Computed values

TiZrS2Se2 (P3m1, No. 156) was studied in hybrid DFT (HSE06) (remark: doubtful: the step to a band edge, which was taken from another method's bands, may not hold here), where its theoretical smallest direct gap equals 0.817 eV. Within DFT (PBE), Ga2AlAs3 (R3, No. 146) is found to have a theoretical smallest direct gap of 0.502 eV. Within HSE06@PBE, MgGeO3 (C2/m) (+3% biaxial strain in the (001) plane) is found to have a theoretical smallest direct gap of 4.239 eV. As measured, unstrained MgGeO3 (Pbca) has an optical gap of 5.68 eV (polycrystal, 295 K, diffuse reflectance). yttrium scandate (P3m1, No. 156) was studied in hybrid DFT (HSE06), where its theoretical smallest direct gap equals 5.776 eV.